First-principles data

Al3 B5 N8 (No. 25), external pressure of 8 GPa by rev-vdW-DF2 → volume 9.3 Å³/atom
C2 Nb1 Ta1 (No. 187), (0001) plane strained biaxially by -0.8% by r²SCAN+SOC → volume 11.4 Å³/atom
alpha-PbO2-type titanium dioxide, (010) plane strained biaxially by +1.5% by PBE → volume 10.7 Å³/atom; vs expt.: unstrained TiO2 (P42/mnm): volume 10.41 Å³/atom (diffraction)
WMoO5 (Amm2) by LDA → volume 12.8 Å³/atom
4H-BaSrMn₂O₆, (0001) plane strained biaxially by +3% by PBEsol (remark: not the ground state) → volume 12.7 Å³/atom
Ge1 N8 Si5 (No. 6) by PET-OMat-S (machine-learned potential) → volume 10.9 Å³/atom
PbSiCSn (P3m1) by PBE → volume 21.2 Å³/atom
Pb4 Se1 Te3 (No. 123) by PBE → volume 34.0 Å³/atom
C3 N1 Ta4 (No. 221) by PET-OMAD-S (machine-learned potential) → volume 10.8 Å³/atom
zinc-blende GaP (F-43m), +1% biaxial strain in the (110) plane by PW91 → volume 21.5 Å³/atom; vs expt.: unstrained GaP (F-43m): volume 20.24 Å³/atom (diffraction)
WMoRu3Co3 (Pm) by SevenNet-l3i5 (machine-learned potential) → volume 13.2 Å³/atom
Al2 Ca1 Ge2 (No. 164) by PBE → volume 21.9 Å³/atom; vs expt.: volume 21.68 Å³/atom (293 K, diffraction)
BaLaFe2O6 (Fm-3m), spins alternating (111) planes by PBEsol → volume 11.9 Å³/atom
Hf1 O6 Ru1 Sr2 (No. 123) by PBE → volume 13.4 Å³/atom
Al1 As1 Ga1 N1 (No. 25) by PBEsol → volume 16.0 Å³/atom
Ge3 Sn1 (No. 160), uniaxial strain ε = -2% along [0001] by PBEsol → volume 25.5 Å³/atom
Ge1 Pt2 Si1 (No. 31), external pressure of 10 GPa by PBEsol → volume 14.8 Å³/atom
cubic barium stannate, starting from the Pm-3m structure by rigid-ion Morse (force field) → volume 14.0 Å³/atom; vs expt.: volume 13.87 Å³/atom (diffraction)
chromatite (calcium chromate), (001) plane strained biaxially by -1.5% by PET-OMat-S (machine-learned potential) → volume 13.9 Å³/atom; vs expt.: unstrained CaCrO4 (I41/amd): volume 13.89 Å³/atom (diffraction)
wurtzite BeTe (P63mc) by SevenNet-l3i5 (machine-learned potential) → volume 22.9 Å³/atom
Al2 As1 Sb1 (No. 115), (001) plane strained biaxially by +1% by r2SCAN → volume 26.3 Å³/atom
A15 V₃Sb by PBE → volume 15.0 Å³/atom; vs expt.: volume 14.71 Å³/atom (diffraction)
SrGe2 (P-3m1) by PBE+D3(BJ) → volume 25.1 Å³/atom; vs expt.: volume 25.11 Å³/atom (diffraction)
Ir1 Si4 Ti3 (No. 6), uniaxial strain ε = -1.5% along [100] by r²SCAN+D3(BJ)-ATM → volume 14.1 Å³/atom
C4 Ge1 Si5 (No. 160), external pressure of 7.5 GPa by PET-OMat-S (machine-learned potential) → volume 11.9 Å³/atom
Cd1 O2 Pd1 (No. 53) by PBE → volume 14.6 Å³/atom
Ge1 Ru4 Si3 (No. 146), (0001) plane strained biaxially by +1.5% by PET-OMat-S (machine-learned potential) → volume 13.9 Å³/atom
C (Fd-3m) by Tersoff (force field) → volume 5.7 Å³/atom; vs expt.: volume 5.67 Å³/atom (313 K, diffraction)
FeSi-type cobalt monosilicide, (111) plane strained biaxially by +1.6% by PBE → volume 11.1 Å³/atom
alpha-cesium chloride, (001) plane strained biaxially by +0.75% by AM05 → volume 35.6 Å³/atom; vs expt.: unstrained CsCl (Pm-3m): volume 34.84 Å³/atom (diffraction)
Ti2MoPtSi4 (Pm), at 4 GPa by PBEsol → volume 14.3 Å³/atom
Mo1 Re1 S1 Se3 (No. 156) by PBE+D3(BJ) → volume 18.9 Å³/atom